Calculated properties

We ran r²SCAN-L on NiAgIr6 [P4/mmm] and found that its average volume per atom is 15 Å³ per atom.
We ran r²SCAN on CCo3CuLu [No. 191] and found that its average volume per atom is 12 Å³ per atom.
We ran GGA-PBEsol on LaFeO3 [R-3c] and found that its average volume per atom is 11 Å³ per atom. Measurements on LaFeO3 (Pnma) find a volume of 12.10 Å³/atom (50 K, diffraction).
When Mo4S3SeTe4 [No. 156] (-1.5% biaxial strain in the (0001) plane) is calculated with rev-vdW-DF2, the average volume per atom is 21 Å³ per atom.
When Co4Ir4RhTi3 [No. 10] is calculated with PET-OMat-S (machine-learned potential), the average volume per atom is 13 Å³ per atom.
We ran GGA-PBEsol on TaSi6C3Ge4 [R3m] and found that its average volume per atom is 16 Å³ per atom.
We ran HSE06+D3(BJ) on C12H12Br2Cl2AuN2 [No. 2] (+2.4% uniaxial strain along [100]) and found that its average volume per atom is 12 Å³ per atom.
We ran GGA-PBEsol on MnNiP [No. 129] and found that its average volume per atom is 11 Å³ per atom.
We ran EAM (force field) on Au2Mo [No. 71] and found that its average volume per atom is 17 Å³ per atom.
We ran GGA-PBEsol on GeIn4O3 [No. 139] and found that its average volume per atom is 16 Å³ per atom.
When O4Sn3 [No. 14] is calculated with DFT-LDA, the average volume per atom is 16 Å³ per atom.
We ran GGA-PBEsol on Co2GaPd2Sb [No. 187] and found that its average volume per atom is 14 Å³ per atom.
We ran MS0 on CdGeMg [No. 216] and found that its average volume per atom is 22 Å³ per atom.
When InMgSbSn [No. 99] is calculated with r²SCAN, the average volume per atom is 26 Å³ per atom.
When MoRu3Si2 [No. 123] is calculated with optB88-vdW, the average volume per atom is 14 Å³ per atom.
We ran r²SCAN on AlBeIrTi [No. 216] and found that its average volume per atom is 13 Å³ per atom.
We ran GGA-PBEsol on Ge2Sb2Se5 [No. 8] and found that its average volume per atom is 25 Å³ per atom.
When RbSbF4 [C2] is calculated with SevenNet-0 (machine-learned potential), the average volume per atom is 21 Å³ per atom.
We ran HSE on Au3Cd4 [No. 139] and found that its average volume per atom is 20 Å³ per atom.
We ran DFT-LDA on C11b Cr2Al [I4/mmm] (+0.5% uniaxial strain along [001]) and found that its average volume per atom is 12 Å³ per atom.
When PbPtTi [No. 216] is calculated with r²SCAN0, the average volume per atom is 20 Å³ per atom.
We ran PET-MAD-S 1.6 (machine-learned potential) on Cu4Lu4SSe7 [No. 44] and found that its average volume per atom is 25 Å³ per atom.
We ran WC on ordered Mg0.4Hg0.6S [No. 119] and found that its average volume per atom is 24 Å³ per atom.
We ran GGA-PBEsol on Al2Co4NiPt [No. 65] and found that its average volume per atom is 12 Å³ per atom.